cubic AuSn (#221) | PBEsol | average volume per atom: 21.1 Å³ per atom [lab value: AuSn (P63/mmc): volume = 22.35 Å³/atom (diffraction)]
FeSn2 (I4/mcm), Ir substituting for Fe, 1 in 8 | HSE06 (remark: not the ground state) | density of states within about 0.4 eV of the Fermi energy: 0.311 states/eV per atom | degree of spin polarisation around EF: 4.86 % | total magnetization of the cell: 17.36 μ_B | highest spin moment of any atom: 2.969 μ_B
cubic FeCo₂Si (#221) | r²SCAN | lattice parameter along the a axis: 5.598 Å | volumetric mass density: 7.643 g/cm3 | mean distance to the closest neighbouring atom: 2.404 Å | avg. distance from Si to its 8 NNs: 2.404 Å
tetragonal Al₂Cu₄TiSc (#123) | r²SCAN | lattice parameter along the a axis: 4.301 Å | lattice parameter c: 6.033 Å
Ruddlesden–Popper Ti₂Sr₃O₇ (#139), antimony replacing titanium, 1 in every 8 substituted | PBEsol | energy of substitution: 6.28 eV
rhombohedral GeTiSe₃ (#148) | r²SCAN | net spin moment: 0.06 μB per atom
tetragonal MgGeP₂ (magnesium germanium diphosphide) (#122), niobium replacing germanium, 1 in every 8 substituted | DSH (remark: doubtful) | theoretical maximum bandgap in the neighbourhood of the Fermi energy: 1.282 eV [lab value: undoped MgGeP2 (sphalerite, F-43m): band gap = 2.0 eV]
WMoS3Se, neutral S-on-W antisite in a sheet, 36-atom cell | r2SCAN+SOC (remark: doubtful) | electron affinity (EA): 5.05 eV
AlAg₅, (112̄0) thin film, thickness ≈ 9 Å, indexed as {110} in the underlying cubic cell | PBEsol | electron work function: 4.36 eV
tetragonal NiRh₂Sc (#123), platinum replacing nickel, 1 in every 8 substituted | PBEsol | energy of substitution: -0.90 eV
monoclinic Al₃GaAs₄ (#8), boron replacing gallium (site 1 of 2), 1 in every 4 substituted | HSE06 (remark: doubtful: it includes the strain energy of another functional's geometry) | energy of substitution: 1.93 eV
rock salt lead(II) telluride (#225), tin replacing tellurium, 1 in every 16 substituted | optB88-vdW (remark: doubtful: it includes the strain energy of another functional's geometry) | energy of substitution: 1.93 eV
tetragonal AlIn₄Mg₅ (#123), (110) face, film thickness 8.9 Å | optB88-vdW (remark: doubtful: it includes the strain energy of another functional's geometry) | surface formation energy: 0.60 J m⁻²
monoclinic ZrHf₄S₁₀ (#12), atomically thin sheet, layer count 1 | HSE06+D3 | electron affinity (EA): 4.96 eV
orthorhombic CuNb₂Si₂ (#71), (100) face, film thickness 7.3 Å | r2SCAN+SOC | surface formation energy: 2.50 J m⁻²
orthorhombic Sb₂Te₃ (antimony tritelluride) (#43) | PET-MAD-S 1.6 (machine-learned potential) (remark: without LO-TO splitting) | ω_max(Γ): 165 1/cm [lab value: Sb2Te3 (R-3m): highest zone-centre phonon = 166.4 cm⁻¹ (Raman)]
orthorhombic ZnTe (zinc telluride) (#21) | EV93 | photon energy at which the absorption coefficient reaches 10 μm⁻¹: 2.307 eV | reflectivity at 589 nm: 38.58 % | index of refraction at 589 nm: 4.264 | extinction coefficient at 589 nm: 0.242 | index of refraction at 193 nm: 1.123 | extinction coefficient at 193 nm: 2.258 [lab value: ZnTe (F-43m): refractive index = 2.79 (at 1064 nm)]
beta-cobalt monoaluminide | LDA | density of states within about 0.4 eV of the Fermi energy: 0.493 states/eV per atom
orthorhombic Al₂AgMgSr (#44) | PET-OMat-S (machine-learned potential) | bulk modulus K: 46 GPa
monoclinic Ca₂Sr₃Ba₄ (#12), (100) face, film thickness 9.0 Å | r²SCAN | electron work function: 2.22 eV
tetragonal AlAg₂Y₃ (#123), zinc replacing silver, 1 in every 8 substituted | PBEsol | density of states within about 0.4 eV of the Fermi energy: 0.769 states/eV per atom
monoclinic Ti₅HfN₅ (#12) | r2SCAN+SOC | density of states within about 0.4 eV of the Fermi energy: 0.465 states/eV per atom
Nb3WCN3 (P3m1), (11-20) surface, 5.9 Å film | r2SCAN+D3(BJ)-ATM | electron work function: 4.19 eV
orthorhombic Ir₂Si (#62) | OFR2 | density of states within about 0.4 eV of the Fermi energy: 0.488 states/eV per atom
tetragonal Fe₂NdSi₂ (#139), (101) face, film thickness 3.7 Å | PBEsol+DMFT | maximum PM-phase persistent d-shell moment: 0.933 μ_B | highest instantaneous on-site magnetic moment of the d electrons: 1.924 μ_B | quasiparticle mass renormalization: 2.198
Sr4SbAs (P4/mmm), Ca substituting for Sr, 1 in 16 | r2SCAN+D3(BJ)+SOC (remark: doubtful: it includes the strain energy of another functional's geometry) | energy of substitution: 0.10 eV
CoNi5S8 (I-4m2), neutral S vacancy (next to 4 Ni), 28-atom cell, from the pure elements | PBEsol | energy of formation: 1.68 eV
orthorhombic Au₄K₄SeS₇ (#44) | HSE06 | volumetric mass density: 5.003 g/cm3 | mean distance to the closest neighbouring atom: 2.615 Å | lattice parameter along the a axis: 7.059 Å | lattice parameter b: 10.86 Å | lattice parameter c: 10.81 Å | avg. distance from Se to its 2 NNs: 2.460 Å
orthorhombic In₂La₃ (#71) | PET-OMat-S (machine-learned potential) | bulk modulus K: 38 GPa
monoclinic SnHfS₄ (#12) | vdW-DF3-opt2 | theoretical electronic gap between occupied and empty levels: 0.056 eV
triclinic SnSi₄Ge₄C (#1) | PBE0 | theoretical bandgap energy: 0.69 eV
rhombohedral Fe₃Ti₂As₂ (#160), neutral iron vacancy defect (site 2 of 3), 28 atoms/cell | r²SCAN | theoretical maximum bandgap in the neighbourhood of the Fermi energy: 0.430 eV | theoretical electronic gap between occupied and empty levels: 0.000 eV